DFT results

BaAs (P-6m2) by DFT-LDA => formation energy -1.03 eV per atom
ZrPdSi (P-62m) by HSE06 hybrid DFT (remark: doubtful: it includes the strain energy of another functional's geometry) => energy relative to the Pnma structure 56.66 meV/atom
Al2TeS4 (C2/m) by r²SCAN+D3(BJ) => volume 23.2 Å³ per atom
orthorhombic GaScO3 (Cmcm, #63) by SevenNet-0 (machine-learned potential) => shear modulus (Hill average) 74.28 GPa, Young's modulus (Hill average) 197.8 GPa, Poisson's ratio (Hill average) 0.331, longitudinal speed of sound in a polycrystal 7.391 km/s, transverse speed of sound in a polycrystal 3.713 km/s, elastic Debye temperature 574.9 K
Co2CuAl4 (C2/m) by HSE12s => calculated band gap 0.00 eV
cubic MnGe (P213, #198), spins up-up-down-down by rMGGAC => net magnetic moment 0.00 μB per atom [measured: MnGe (cubic B20 (FeSi type), P213): saturation moment per atom 1 μB (ceramic, high-field magnetisation)]
LaLiCu2Ni2 (P-3m1), +1% biaxial strain in the (10-10) plane by DFT (PBEsol) => calculated band gap 0.00 eV
P2O5 (P63/mmc) by TPSS => hole mass (harmonic mean over directions) 1.988 m_e
monoclinic ordered GaTe0.625Se0.375 (Pm, #6), Pm order with 36% unlike pairs by B3PW91 => calculated smallest direct gap 1.529 eV
hexagonal TaW3Se8 (P-6m2, #187), +1% uniaxial strain along [11-20] by r²SCAN+D3(BJ) => density of states within about 0.4 eV of the Fermi level 0.198 states/eV per atom, energy relative to the unstrained cell 1.084 meV/atom, uniaxial stress, positive in tension 1.729 GPa
alpha-B2O3, +1.5% uniaxial strain along [0001] by DFT-LDA (remark: doubtful) => hole mass (harmonic mean over directions) 3.392 m_e
FeRh2Al (P4/mmm), spins 120° spiral by DFT (PBEsol) => net magnetic moment 0.00 μB per atom
orthorhombic WPt6Ti5 (Cmmm, #65) by DFT (PBEsol) => elastic Debye temperature 368.7 K
tetragonal Y3Ta2N5O2 (I4/mmm, #139) by rMS-RPBEl (remark: doubtful) => hole mass (harmonic mean over directions) 0.892 m_e
monoclinic ordered MgHf0.5Zr0.5N2 (P2/m, #10), +2% biaxial strain in the (001) plane, other dimensions held by DFT (PBEsol) (remark: doubtful) => mean electron effective mass 0.36 electron masses
trigonal ZrCo2As2 (P-3m1, #164) by MACE-MPA-0 (machine-learned potential) => elastic constant C44 60.22 GPa, Poisson's ratio (Hill average) 0.323, longitudinal speed of sound in a polycrystal 5.284 km/s, transverse speed of sound in a polycrystal 2.700 km/s, elastic Debye temperature 357.1 K
rutile-type WO2 by r2SCAN meta-GGA => volume 11.1 Å³ per atom [measured: WO2 (P21/c): volume 11.09 Å³/atom (diffraction)]
L12 TiPt3 (Pm-3m, #221), -1% uniaxial strain along [110] by r2SCAN meta-GGA (remark: doubtful) => density of states within about 0.2 eV of the Fermi level 0.383 states/eV per atom, mean Fermi velocity 2.685 10⁵ m/s
orthorhombic Mo3Ru3AgAl (Pmm2, #25), +3% shear strain between [010] and [001] by r²SCAN+rVV10 => density of states within about 0.2 eV of the Fermi level 0.892 states/eV per atom, energy relative to the unstrained cell 2.135 meV/atom, shear stress 1.524 GPa
tetragonal BaAgZn6 (P4/mmm, #123) by PET-MAD-S 1.6 (machine-learned potential) => formation energy -0.10 eV per atom
tetragonal Ti2Co3Al (P4/mmm, #123) by TM => net magnetic moment 0.35 μB per atom
delafossite PdCoO2 (R-3m, #166), -2% uniaxial strain along [0001] by OFR2 => calculated band gap 0.00 eV [measured: unstrained PdCoO2 (delafossite, R-3m): band gap 0 eV (metallic, no gap)]
rhombohedral KSbF6 (R-3, #148) by SevenNet-l3i5 (machine-learned potential) => shear modulus (Hill average) 5.48 GPa, Young's modulus (Hill average) 14.49 GPa, elastic constant C11 23.84 GPa, elastic constant C12 12.58 GPa, elastic constant C13 6.88 GPa, elastic constant C33 22.72 GPa
rhombohedral LuAlH6 (R-3m, #166) by SevenNet-l3i5 (machine-learned potential) => formation energy -0.23 eV per atom
monoclinic InAl2AsSb2 (Cm, #8) by r2SCAN meta-GGA (remark: doubtful) => hole mass (harmonic mean over directions) 0.173 m_e
monoclinic TaPtSe4 (C2/c, #15) by HSE06+D3(BJ) (remark: doubtful: it includes the strain energy of another functional's geometry) => energy relative to the P-3m1 order with 0% unlike pairs 105.7 meV/atom
monoclinic CoSe2 (C2/m, #12) by HISS => calculated band gap 0.00 eV [measured: CoSe2 (Pa-3): band gap 0 eV (a metal, no gap)]
SeO2Cl2 (Fdd2), at 8 GPa by DD-RSH-CAM => calculated smallest direct gap 5.061 eV
Pd3Cu2In2 (R-3m) by r2SCAN meta-GGA => density of states within about 0.2 eV of the Fermi level 0.339 states/eV per atom
tetragonal CH4N2Se (P4/nmm, #129) by TM => calculated smallest direct gap 3.782 eV
tetragonal In2CoNi9 (P4/mmm, #123) by r2SCAN meta-GGA => formation energy -0.03 eV per atom
RuRh (P-3m1) by DFT (PBEsol) => volume 13.4 Å³ per atom